## cubic ordered RbCl0.25Br0.75 (#221)
optB88-vdW results
ΔH_f: -2.1 eV per atom

## tetragonal In2AgSrGe (#107)
DFT (PBEsol) results
ΔH_f: -0.4 eV per atom

## tetragonal Pt4Ni3Al (#139)
PET-OMat-S (machine-learned potential) results
B_0: 207 GPa

## anatase-type ZrO2, +2.4% biaxial strain in the (110) plane
CAM-B3LYP results
theoretical bandgap: 8.8 eV
experimental value: unstrained ZrO2 (phase not stated): band gap = 5.8 eV (indirect)

## monoclinic SnPb2SrTe4 (#10)
SevenNet-l3i5 (machine-learned potential) results
ΔH_f: -0.7 eV per atom

## orthorhombic SnAu2Mn2Mg (#44)
DFT (PBEsol) results
remark: not the ground state; doubtful: two programs disagree under PBEsol
MgMn4Sn–MgAu4Sn mixing energy (F-43m endmembers as reference): 56.44 meV/atom

## tetragonal ordered Hf0.75Zr0.25O2 (#115), -1.5% biaxial strain in the (100) plane
DFT (PBEsol) results
strain energy per atom: 4.895 meV/atom
average in-plane stress (tensile positive): -4.902 GPa

## trigonal Ga6In2Se7S (#156), +0.5% biaxial strain in the (0001) plane
r2SCAN-L results
theoretical minimum direct band gap: 0.934 eV

## hexagonal Zr2Se (#194)
PET-OMat-S (machine-learned potential) results
remark: without LO-TO splitting
highest phonon wavenumber at q = 0 (without LO–TO splitting): 235 cm⁻¹

## alpha-Li3BN2, at 15 GPa
DFT (PBEsol) results
volume per atom: 8 Å3/atom
experimental value: Li3BN2 (P42/mnm) at ambient pressure: volume = 9.45 Å³/atom (diffraction)

## hexagonal Ti3C2P (#194)
DFT (r2SCAN) results
phonon resistivity ρ_ph perpendicular to c at T = 300 K: 19.75 micro-ohm cm
c-axis electron-phonon resistivity at 300 K: 36.98 micro-ohm cm
electron-phonon coupling parameter: 0.379
mean free path of electrons at 300 K: 6.217 nm

## Sc2AlF9 (P-3m1), -0.8% biaxial strain in the (0001) plane
DFT (r2SCAN) results
static k value: 6